Computed values

| compound | symmetry | system | theory | remark | result | measured |
|---|---|---|---|---|---|---|
| Ag7Ga2 | P-3m1 | +1% uniaxial strain along [0001] | r²SCAN | - | density of states within about 0.2 eV of the Fermi level 0.261 states/eV per atom; energy relative to the unstrained cell 0.566 meV/atom; uniaxial stress, positive in tension 0.981 GPa | - |
| Sr₂GeTe₄ | P2₁/m | - | PET-OMat-S (machine-learned potential) | - | energy of formation -0.94 eV per atom | - |
| Ga₂Al₂NAs₃ | P-4m2 | +1.5% biaxial strain in the (001) plane | N12-SX | - | calculated band gap 1.41 eV | - |
| layered LiCrO₂ | - | spins alternating (11-20) planes | GGA-PBEsol | - | density 4.452 g/cm³; mean distance to the nearest neighbour 2.002 Å | - |
| CoNiCl₆ | R3m | - | BEEF-vdW | doubtful: it includes the strain energy of another functional's geometry | energy relative to the P-31m order 0.876 meV/atom | - |
| ZnSiO₃ | Ibam | +1% uniaxial strain along [001] | r²SCAN | - | volume 13.9 Å³ per atom | unstrained ZnSiO3 (C2/c): volume = 11.05 Å³/atom (diffraction) |
| Nb₁₀Pb₇ | P-31m | - | GGA-PBEsol | - | elastic constant C33 133.9 GPa; elastic constant C44 58.10 GPa; Poisson's ratio (Hill average) 0.323; longitudinal speed of sound in a polycrystal 3.976 km/s; transverse speed of sound in a polycrystal 2.031 km/s; elastic Debye temperature 247.1 K | - |
| CdZrN₂ | P3m1 | - | r²SCAN | - | elastic Debye temperature 410.0 K | - |
| HfSn2S2Se4 | Cm | - | vdW-DF-cx | - | calculated band gap 0.45 eV | - |
| Sn5Pb4Si3 | P3m1 | +1.5% biaxial strain in the (11-20) plane | r²SCAN | - | lattice constant a 4.548 Å; lattice constant c 22.88 Å; density 6.181 g/cm³; mean distance to the nearest neighbour 2.735 Å; shortest distance from Pb to its first shell of neighbours 2.742 Å; longest distance from Pb to its first shell of neighbours 3.051 Å | - |
| Ni2GeSe4 | Fd-3m | - | HSE | - | volume 19.5 Å³ per atom | - |
| SnAlF5 | Immm | - | SevenNet-l3i5 (machine-learned potential) | - | volume 15.3 Å³ per atom | - |
| Sr₂GeO₄ | Fddd | -0.8% uniaxial strain along [100] | r²SCAN | - | mean electron mass 0.41 electron masses | - |
| Mg2CdI6 | C2/m | at 2 GPa | DSH | - | calculated band gap 4.12 eV | - |
| Mg₄Pd₃In | P4/mmm | - | GGA-PBEsol | - | energy of formation -0.55 eV per atom | - |
| Ag2ReCl6 | Fm-3m | - | PBEsol+SOC | - | net moment 0.31 μB per atom | - |